DFT results

When Ni3Cu3Si2 (Pmm2, No. 25) is calculated with r2SCAN+rVV10 (remark: doubtful: it includes the strain energy of another functional's geometry), the formation energy is -0.25 eV atom⁻¹. We ran rev-vdW-DF2 on Sc2Ge2Se2S3 (P3m1, No. 156) and found that its formation energy is -1.16 eV atom⁻¹. When LiLaZn4Ge4 (P4mm, No. 99) is calculated with SevenNet-0 (machine-learned potential), the formation energy is -0.30 eV atom⁻¹. We ran SCAN on NiAs-type titanium monoantimonide (starting from the P63/mmc structure) (remark: doubtful: it includes the strain energy of another functional's geometry) and found that its formation energy is -0.54 eV atom⁻¹. In experiments on it, the formation enthalpy is -127 kJ/mol (give or take 0.025, at 298 K, by direct synthesis calorimetry).